DFT results

formula  symmetry  system  method  remark  result  observed
monoclinic Ba1 P2 Se6 Sn1  P2₁  -  r2SCAN+rVV10  -  largest longitudinal piezoelectric stress coefficient 0.61 C/m²; largest longitudinal piezoelectric strain coefficient 17.6 pC/N; largest longitudinal piezoelectric voltage coefficient 108.3 mV m/N; largest piezoelectric shear coefficient 27.4 pC/N; hydrostatic piezoelectric coefficient 21.3 pC/N; largest coupling of a longitudinal thickness vibration 6.4 %  -
orthorhombic Ba1 Pb1  Cmcm  -  r2SCAN+rVV10  -  share of sunlight that a flat surface absorbs 56 %; plasmonic quality −ε1/ε2 at 800 nm 0.00  -
β-NaFeO2-type lithium thiogallate  -  -  r2SCAN's harmonic phonons  -  zero-point shift of the gap at a fixed lattice, with r2SCAN's phonons -212 meV; shift of the gap at 300 K at a fixed lattice, with r2SCAN's phonons -394 meV  -
Pd3Te2  R32  -  r2SCAN+rVV10  -  net magnetic moment 0.00 μB per atom  -
PbSn2Cl6  Pnma  -  r2SCAN+rVV10  -  calculated band gap 3.38 eV  -
tetragonal selenium dioxide (SeO₂)  P4₁  -  r2SCAN+rVV10  -  formation energy -0.70 eV per atom  SeO2 (P42/mbc): formation enthalpy -53.8 kcal/mol (298 K)
Pb2InNbO6  R3  -  HSE  -  calculated least direct gap 3.95 eV; density 8.58 g/cm³  -
orthorhombic Cs1 Pd1 Sb2 Tl1  Cmcm  -  r2SCAN+rVV10  -  formation energy -0.39 eV per atom  -
triclinic Br4 Po1 Zn3  P1  -  r2SCAN+rVV10  -  formation energy -0.79 eV per atom  -
Ba4Mo5O15  P4/m  -  r²SCAN  -  volume 13.3 Å³ per atom  -
tetragonal Cl2 Cs1 S1 Y1  P4/mmm  -  HSE  -  calculated least direct gap 3.32 eV  -
orthorhombic Bi1 Pb1  Amm2  -  r²SCAN  -  calculated band gap 0.00 eV  -
monoclinic BST50 (BaSrTi₂O₆)  Cm  -  r2SCAN+rVV10  -  density 5.62 g/cm³; energy above competing phases 2 meV/atom; cohesive energy 6.62 eV/atom  -
monoclinic P2 Si3  C2/m  temperature: 300  Boltzmann equation in r2SCAN  -  mean lattice thermal conductivity at 300 K by the Boltzmann equation in r2SCAN 40.78 W/(m K)  -
Zr2Ti3Tc2Zn  P4/mmm  -  r²SCAN  -  formation energy -0.31 eV per atom  -
orthorhombic Al1 C2 Li1 N4  Pnnm  -  DFT-LDA  -  volume 9.4 Å³ per atom  -
trigonal B1 Cl1 Ti1  P3̄m1  wavelength: 633, thickness: 10  GGA-PBEsol  -  chroma C* 6; share of sunlight that a flat surface absorbs 56 %; transmittance of daylight through a film 10 nm thick 46 %; width of the hyperbolic range of photon energy 0.24 eV; contrast of the reflectance between polarisations at 633 nm 10 points  -
hexagonal barium molybdate (BaMoO₄)  P6̄  -  r²SCAN  without LO-TO splitting  highest zone-center phonon frequency 862 cm⁻¹  BaMoO4 (I41/a): highest zone-centre phonon 892 cm⁻¹ (spontaneous Raman)
Ga3SbP2  Imm2  -  a calculation of effective masses (r2SCAN on HSE06's structure, without spin-orbit coupling)  -  hole mass in the lightest direction 0.10 mₑ; hole mass in the heaviest direction 11.83 mₑ; holes' distance to the next band at their edge 0.42 eV; electrons' least distance to the next band, among the states near their edge 0.01 eV; holes' least distance to the next band, among the states near their edge 0.34 eV; mean mass of the heavier carrier in r2SCAN 0.25 mₑ  -
Ba3WO6  Fm-3m  -  HSE  -  calculated band gap 4.09 eV  -
orthorhombic Ba2 O4 Te1  Fmm2  -  r²SCAN  -  volume 18.6 Å³ per atom  -
cubic Al1 Pt1 Ta1  F4̄3m  -  HSE  -  calculated least direct gap 1.20 eV; density 12.25 g/cm³  -
tetragonal Cu2 Sn2 Th1  P4/nmm  -  r2SCAN, from the optical spectrum  -  plasma energy of the free electrons 3.12 eV  -
Bi2Ge3O9  P63/m  -  r²SCAN  -  net magnetic moment 0.00 μB per atom  -
NaPd3Te2  P6/mmm  -  r2SCAN+rVV10  -  net magnetic moment 0.00 μB per atom  -
tetragonal Cu1 Pb4 Te5 Tl1  I4̄  -  r²SCAN  -  mean electron effective mass 0.24 electron masses  -
cubic Bi1 Cs2 F6 Tl1  Fm3̄m  -  HSE  -  net magnetic moment 0.00 μB per atom  -
orthorhombic Ca2 Cl11 Cs3 Tl4  Imm2  -  at 0 K, r2SCAN  -  largest clamped Pockels coefficient r 17.10 pm/V; largest clamped n³r 82.7 pm/V; largest clamped n³r over the permittivity along the field 8.24 pm/V  -
K2CuAs  Cmcm  -  r²SCAN  -  volume 27.8 Å³ per atom  -
tetragonal Mg1 Rh2 Si2  I4/mmm  -  GGA-PBE  -  volume 15.9 Å³ per atom  -
CaAgAs  Pnma  -  r²SCAN  -  density 5.75 g/cm³; energy above competing phases 14 meV/atom; cohesive energy 3.50 eV/atom  -
Na3YIn2O6  C2/m  -  a calculation of effective masses (r2SCAN on HSE06's structure, without spin-orbit coupling)  -  hole mass in the lightest direction 2.82 mₑ; hole mass in the heaviest direction 25.73 mₑ; holes' distance to the next band at their edge 0.18 eV; electrons' least distance to the next band, among the states near their edge 3.57 eV; holes' least distance to the next band, among the states near their edge 0.00 eV  -